V3Zn (Pm-3m) / PET-OMat-S (machine-learned potential) / average volume per atom 13.6 Å³ per atom
Tl2MnSiS4 (I-42m) / r2SCAN+rVV10 / average volume per atom 23.3 Å³ per atom
KCdCO3F (P-6m2), at 1.5 GPa / DFT-r2SCAN / average volume per atom 13.7 Å³ per atom [expt.: KCdCO3F (P-6m2) at ambient pressure: volume 14.44 Å³/atom (293 K, diffraction)]
Nb3VS8 (P-6m2) / SCAN+rVV10 (remark: doubtful) / average volume per atom 19.0 Å³ per atom